* GaAlN2 (Pm), +0.75% biaxial strain in the (100) plane: DFT (PBEsol) volume 9.0 Å³/atom
* YAlO3 (R-3), +1.5% biaxial strain in the (0001) plane: DFT (PBEsol) volume 11.4 Å³/atom [expt.: unstrained YAlO3 (P63/mmc): volume 12.34 Å³/atom (diffraction)]
* tetragonal KAg2SbTe4 (No. 121): DFT (PBEsol) volume 35.1 Å³/atom
* monoclinic Ti5S8 (No. 12), +1.2% equibiaxial strain in (001): DFT (PBE) volume 18.6 Å³/atom
* rhombohedral Pb4SnSe4Te (No. 160), -2.25% equibiaxial strain in (0001): DFT (LDA) volume 28.1 Å³/atom
* hexagonal MoC2 (No. 180): DFT (PBEsol) volume 8.6 Å³/atom
* orthorhombic TiV3O8 (No. 47): SevenNet-0 (machine-learned potential) volume 10.4 Å³/atom
* MgB2SnO6 (R-3): DFT (LDA) volume 9.4 Å³/atom [expt.: volume 9.55 Å³/atom (diffraction)]
* monoclinic ordered Ge0.5Si2.5N4 (No. 6), -2% equibiaxial strain in (001): PET-OMat-S (machine-learned potential) volume 10.7 Å³/atom
* orthorhombic CoFe (No. 38): DFT (PBEsol) volume 10.9 Å³/atom [expt.: CoFe (Pm-3m): volume 11.66 Å³/atom (diffraction)]
* rhombohedral bismuth manganese trioxide (No. 160), -1% equibiaxial strain in (11-20): PET-OMat-S (machine-learned potential) volume 13.1 Å³/atom
* sulvanite-type Cu3TaS4 (P-43m): rSCAN volume 20.8 Å³/atom
* cubic metallic silver (No. 225): revPBE+D3(BJ) volume 16.6 Å³/atom [expt.: volume 17.05 Å³/atom (293 K, diffraction)]
* zinc-blende gallium monophosphide (No. 216): GFN1-xTB (tight binding) volume 22.5 Å³/atom [expt.: volume 20.24 Å³/atom (diffraction)]
* LuYOsMg (F-43m): DFT (r2SCAN) volume 21.3 Å³/atom
* monoclinic ordered PdNiGe0.5Si1.5 (No. 6), +1% equibiaxial strain in (001): SevenNet-l3i5 (machine-learned potential) volume 14.1 Å³/atom
* orthorhombic FeCo3 (No. 47), under uniaxial strain of -2% in the [010] direction: DFT (PBEsol) volume 10.5 Å³/atom
* rhombohedral indium gallium zinc oxide (No. 160): PBEsol+D3(BJ) volume 11.5 Å³/atom
* TaCo (Pm-3m): DFT (PBEsol) (remark: not the ground state) volume 13.9 Å³/atom
* rhombohedral Au2In3Sn (No. 166), R-3m-type order, 50% pairs of dissimilar atoms: DFT (r2SCAN) volume 24.0 Å³/atom
* rhombohedral ordered In0.5Ga0.5As0.75Sb0.25 (No. 160), under uniaxial strain of -0.75% in the [0001] direction: GFN1-xTB (tight binding) volume 26.5 Å³/atom
* Cs2PbHgBr6 (P4/mmm): DFT (PBE) volume 40.1 Å³/atom
* orthorhombic Cs2CoP2 (No. 63): DFT (PBE) volume 31.0 Å³/atom
* orthorhombic V2CoP2 (No. 58): DFT (PBE) volume 12.4 Å³/atom